crystal & space group & case & method & result & experimental value \\
\hline
TaNbO$_5$ & Cmcm, #63 & under 8 GPa & rSCAN & calculated VBM–CBM gap 3.03 eV & - \\
MgCu2-type ZrFe$_2$ & - & - & GGA-PBEsol & spin polarization near the Fermi level -14.39 %; maximum atom-resolved spin moment 1.736 μB & ordered moment 2.11 μB (single crystal, for Fe, 4.2 K, polarized and unpolarized neutron diffraction) \\